With BLYP, we obtain for Zn3Cd5S8 [Cm] (remark: doubtful: it includes the strain energy of another functional's geometry) an enthalpy of formation of -0.75 eV per atom. With HSE06, we obtain for Zr2TiIr2In3 [Amm2] (remark: doubtful: it includes the strain energy of another functional's geometry) an enthalpy of formation of -0.71 eV per atom. With rev-vdW-DF2, we obtain for ZrHfS3Se [Cm] an enthalpy of formation of -1.63 eV per atom. Calculations on Y4ScAu5 [P4/mmm] with SevenNet-l3i5 (machine-learned potential) yield an enthalpy of formation of -0.86 eV per atom. Calculations on YLu5Al2N2 [I4/mmm] with r2SCAN yield an enthalpy of formation of -1.07 eV per atom. With MACE-MPA-0 (machine-learned potential), we obtain for Cd2Hg4Zn6Te9Se3 [Fmm2] an enthalpy of formation of -0.41 eV per atom. With rVV10, we obtain for a sheet of Hf4VS8Se2 [Cm] (1 layer) an enthalpy of formation of -1.35 eV per atom. Calculations on BaGaF5 [C2/c] with SevenNet-l3i5 (machine-learned potential) yield an enthalpy of formation of -3.21 eV per atom. Calculations on HfZr5In4 [P4/mmm] with PET-OMat-S (machine-learned potential) yield an enthalpy of formation of -0.26 eV per atom. Calculations on Rh8Cu [I4/mmm] with BLYP (remark: doubtful: it includes the strain energy of another functional's geometry) yield an enthalpy of formation of 0.12 eV per atom. Calculations on Zn3Al4Ga [R-3m] with HSE06 yield an enthalpy of formation of 0.03 eV per atom. Calculations on Y3RhIn2Al3 [P-62m] with HSE06 (remark: doubtful: it includes the strain energy of another functional's geometry) yield an enthalpy of formation of -0.79 eV per atom. With PET-MAD-S 1.6 (machine-learned potential), we obtain for In6Al7 [R-3m] an enthalpy of formation of 0.11 eV per atom. With r2SCAN+D3(BJ)-ATM, we obtain for LaAu [Pnma] (remark: doubtful: it includes the strain energy of another functional's geometry) an enthalpy of formation of -0.89 eV per atom. In the lab, Be3N2 (P63/mmc) shows a formation enthalpy of -136.5 kcal/mol (β, hexagonal, 298 K). Calculations on Be3N2 [P63/mmc] with r2SCAN yield an enthalpy of formation of -1.19 eV per atom. Calculations on TaPtSe3Te [Cm] with r2SCAN+D3(BJ) yield an enthalpy of formation of -0.52 eV per atom. With r2SCAN+SOC, we obtain for MgAg2Zn [Fm-3m] (remark: doubtful: it includes the strain energy of another functional's geometry) an enthalpy of formation of -0.13 eV per atom. Calculations on Cu3TaSSe3 [R3m] with BEEF-vdW yield an enthalpy of formation of -0.55 eV per atom. Calculations on BaSrCa4O6 [C2/m] with PBEsol yield an enthalpy of formation of -2.84 eV per atom. With PBEsol, we obtain for In3Ga2P2As3 [Cm] an enthalpy of formation of -0.24 eV per atom. With rev-vdW-DF2, we obtain for Ti2SnS2SeTe3 [P1] an enthalpy of formation of -0.75 eV per atom. With HSE06, we obtain for V6Mo5In [Immm] an enthalpy of formation of -0.09 eV per atom. With PBEsol, we obtain for Hf4ZrC2N3 [I4mm] an enthalpy of formation of -1.55 eV per atom. Calculations on Fe4As4SbP3 [Cm] with r2SCAN yield an enthalpy of formation of -0.17 eV per atom. As measured, LaZn4 (Cmcm) has a formation enthalpy of -162 kJ/mol (powder, 298 K, solution calorimetry in liquid tin). With HSE06, we obtain for LaZn4 [Cmcm] (remark: doubtful: it includes the strain energy of another functional's geometry) an enthalpy of formation of -0.35 eV per atom. With PET-MAD-S 1.6 (machine-learned potential), we obtain for FrAsH [C2/m] (remark: doubtful: it relaxed to a cell whose proportions differ from the given one's by over 8%) an enthalpy of formation of -0.34 eV per atom. Calculations on SrCaGe [F-43m] with PBEsol+D3(BJ) (remark: doubtful: it includes the strain energy of another functional's geometry) yield an enthalpy of formation of -0.62 eV per atom. With LAK, we obtain for SrCaAuAsO6 [Cm] (remark: doubtful: it includes the strain energy of another functional's geometry) an enthalpy of formation of -1.96 eV per atom. With r2SCAN+SOC, we obtain for ScHfZn2 [Fm-3m] (remark: doubtful: it includes the strain energy of another functional's geometry) an enthalpy of formation of -0.29 eV per atom. Calculations on La3Fe2N3P2 [I4/mmm] with HSE06 (remark: doubtful: it includes the strain energy of another functional's geometry) yield an enthalpy of formation of -1.03 eV per atom. With r2SCAN, we obtain for RhNi3 [Pm-3m] (remark: doubtful: it includes the strain energy of another functional's geometry) an enthalpy of formation of 0.02 eV per atom. With HSE06, we obtain for Mg2HfTi3O10 [Cm] an enthalpy of formation of -3.20 eV per atom.